K2C2O4·H2O (C2/c): calculated and measured properties

### Formation energy
| source | value | notes |
|---|---|---|
| experiment | -1646 kJ/mol for K2C2H2O5, or -1.551 eV/atom | formation enthalpy, powder, 298.15 K, solution calorimetry |
| r²SCAN+rVV10 | -1.546 eV/atom | calculated |
| DFT (r2SCAN) | -1.513 eV/atom | calculated |